1. YbNi₂As₂ (P4/nmm): DFT (r2SCAN) mass density 9.23 g/cm3, energy relative to competing phases -16 meV/atom, energy of cohesion 4.20 eV/atom, electronic DOS g(EF) 0.74 per eV per atom
2. RhZr₂Te₆ (P-3m1): DFT (r2SCAN) E_form -0.8 eV/atom
3. BaIn₂Te₄ (Cccm): r²SCAN+rVV10 net magnetic moment μ 0.0 μB per atom
4. Hf₅ZrN₅ (C2/m): DFT (r2SCAN) B0 247 GPa
5. Tl₂WO₆ (P2₁2₁2₁): hybrid DFT (HSE06) computed energy gap 2.6 eV
6. 3R-cuprous aluminate: HSEsol net magnetic moment μ 0.0 μB per atom
7. CsSn₇Se₈S₆ (R-3): r²SCAN+rVV10 G 12 GPa, Young's modulus 31 GPa
8. NiHf6Te8 (R-3), neutral Ni vacancy: DFT (r2SCAN) ΔM_tot per vacancy 0.00 Bohr magnetons
9. GeBi₄Br₂ (R-3m): r²SCAN+D4 (remark: without spin-orbit coupling) computed energy gap 0.6 eV
10. benitoite-type TlGe₃TaO₉: DFT (r2SCAN) volume per atom 16 Å³ per atom; vs measured: volume 15.50 Å³/atom (diffraction)
11. K₂ZnZrSe₄ (C2/m): r²SCAN+rVV10 volume per atom 26 Å³ per atom
12. SrCaSb (I4/mmm): the study of doping limits (r²SCAN+rVV10, against HSE06's band edges) depth of the n-type pinning level below the bottom of the conduction band -0.58 eV, p-type dopability limit above the valence band edge -0.87 eV